{"compound": "hexagonal CsNiF3", "method": "HSE06 hybrid DFT", "calculated band gap [eV]": 6.2}
{"compound": "PtSnSe4", "space_group": "C2/m", "system": "NSP calculation", "method": "r2SCAN+rVV10", "calculated band gap [eV]": 0.5}
{"compound": "CaFe2O4", "space_group": "Cc", "method": "DFT (PBE)", "calculated band gap [eV]": 1.4, "observed": "CaFe2O4 (Pnma): band gap 1.9 eV (p-type)"}
{"compound": "TlGaSe2", "space_group": "I4/mcm", "method": "HSE06 hybrid DFT", "calculated band gap [eV]": 1.0, "observed": "TlGaSe2 (C2/c): band gap 1.93 eV (indirect)"}
{"compound": "beta-Li3PO4", "space_group": "Pmn21", "method": "GW (G₀W₀@r2SCAN)", "calculated band gap [eV]": 9.9, "observed": "Li3PO4 (γ, Pnma): band gap 8.0 eV (single crystal)"}
{"compound": "HfP2S2", "space_group": "P-3m1", "method": "HSE06 hybrid DFT", "calculated band gap [eV]": 0.2}
{"compound": "LaTaO4", "space_group": "P2/c", "method": "HSE06 hybrid DFT", "calculated band gap [eV]": 5.5}
{"compound": "KAuSb", "space_group": "C2/m", "system": "NSP calculation", "method": "r2SCAN meta-GGA", "calculated band gap [eV]": 0.3}
{"compound": "Sr2FePtO6", "space_group": "R-3", "method": "r2SCAN meta-GGA", "calculated band gap [eV]": 0.0}
{"compound": "ordered Ba0.5Sr0.5BiO3", "space_group": "Cm", "method": "HSE06 hybrid DFT", "calculated band gap [eV]": 1.1}
{"compound": "Th3Co2Si2", "space_group": "Immm", "method": "DFT (PBE)", "calculated band gap [eV]": 0.0}
{"compound": "Sr2LuF7", "space_group": "I4mm", "method": "HSE06 hybrid DFT", "calculated band gap [eV]": 8.2}
{"compound": "fluorite-type LaH2", "space_group": "Fm-3m", "method": "r2SCAN meta-GGA", "calculated band gap [eV]": 0.0, "observed": "band gap 0 eV (metallic, no gap)"}
{"compound": "ThCr2Si2-type BaRh2As2", "space_group": "I4/mmm", "method": "r2SCAN meta-GGA", "calculated band gap [eV]": 0.0}
{"compound": "Tl3SbTeSe2", "space_group": "Cm", "method": "r2SCAN+rVV10", "calculated band gap [eV]": 1.0}
{"compound": "Pu3Ga4Al5", "space_group": "P4/mmm", "method": "r2SCAN meta-GGA", "calculated band gap [eV]": 0.0}
{"compound": "NaYSe2", "space_group": "R-3m", "method": "HSE06 hybrid DFT", "calculated band gap [eV]": 2.7}
{"compound": "rhombohedral KNbO3", "method": "HSE06 hybrid DFT", "calculated band gap [eV]": 3.7}
{"compound": "CsAgH2", "space_group": "R-3c", "method": "DD-RSH-CAM with spin-orbit coupling", "calculated band gap [eV]": 3.5}
{"compound": "Tl2PdSe2", "space_group": "Pbam", "method": "HSE06 hybrid DFT", "calculated band gap [eV]": 0.2}
{"compound": "SrSiO3", "space_group": "Cm", "method": "DD-r2SCANH with spin-orbit coupling", "calculated band gap [eV]": 8.5}
{"compound": "NbMo3Re3", "space_group": "P-6m2", "method": "r2SCAN+rVV10", "calculated band gap [eV]": 0.0}
{"compound": "LaNiB", "space_group": "P213", "method": "DFT (PBE)", "calculated band gap [eV]": 0.0}
{"compound": "Lu2Ge2O7", "space_group": "C2/m", "method": "HSE06 hybrid DFT", "calculated band gap [eV]": 5.7}
{"compound": "MgCl2", "space_group": "P-31m", "method": "r2SCANh", "calculated band gap [eV]": 6.1, "observed": "MgCl2 (R-3m): band gap 9.2 eV"}
{"compound": "Cs2In3Br9", "space_group": "P-3m1", "method": "HSE06 hybrid DFT", "calculated band gap [eV]": 1.9}
{"compound": "HfO2", "space_group": "Pmn21", "method": "HSE06 hybrid DFT", "calculated band gap [eV]": 5.5, "observed": "HfO2 (phase not stated): band gap 6.0 eV (gate dielectric)"}
{"compound": "Zn3Fe9O16", "space_group": "P-4m2", "method": "r2SCAN+U", "calculated band gap [eV]": 0.4}
{"compound": "scheelite-type BaWO4", "space_group": "I41/a", "method": "DD-r2SCANH with spin-orbit coupling", "calculated band gap [eV]": 7.9}
{"compound": "LaSeCl", "space_group": "P63/mmc", "method": "HSEsol", "calculated band gap [eV]": 2.3}
{"compound": "Li4SiSe4", "space_group": "I-42m", "method": "HSE06 hybrid DFT", "calculated band gap [eV]": 3.9}
{"compound": "Cs2BaSn4", "space_group": "P21/m", "method": "DFT (PBE)", "calculated band gap [eV]": 0.8}